## FeSi2 [I4/mmm]
TM results
volume per atom: 11 A^3/atom
observed: FeSi2 (P4/mmm): volume 12.88 Å³/atom (diffraction)

## Mg2CdZnTe4 [Cm, no. 8]
r2SCAN results
volume per atom: 33 A^3/atom

## H4Hg2N2BrCl [Pmm2, no. 25], (001) in-plane biaxial strain of +2.4%
PBEsol results
volume per atom: 16 A^3/atom

## Sc6SiTe4S [C2/m, no. 12]
PBEsol results
volume per atom: 22 A^3/atom

## Mg2CuGaSe4 [I-4, no. 82], under 6 GPa
r2SCAN results
volume per atom: 22 A^3/atom

## Ba2NbMoO6 [Fm-3m], at 10 GPa
PBEsol results
remark: not the ground state
volume per atom: 13 A^3/atom

## Sc4C [Cmce]
SevenNet-0 (machine-learned potential) results
volume per atom: 21 A^3/atom

## MnTcF6 [Fm-3m, no. 225], spin-unpolarized
r2SCAN results
volume per atom: 14 A^3/atom

## Ti4TaAl5 [P4/mmm, no. 123]
r2SCAN results
volume per atom: 16 A^3/atom

## Ag3Au5Al6 [Amm2]
r2SCAN results
volume per atom: 16 A^3/atom

## Hf2ZrTiO8 [P-42m, no. 111]
LAK results
volume per atom: 11 A^3/atom

## Sb3S3O2 [I4/mmm], -4.5% biaxial strain in the (001) plane
SevenNet-0+D3(BJ) (machine-learned potential) results
volume per atom: 18 A^3/atom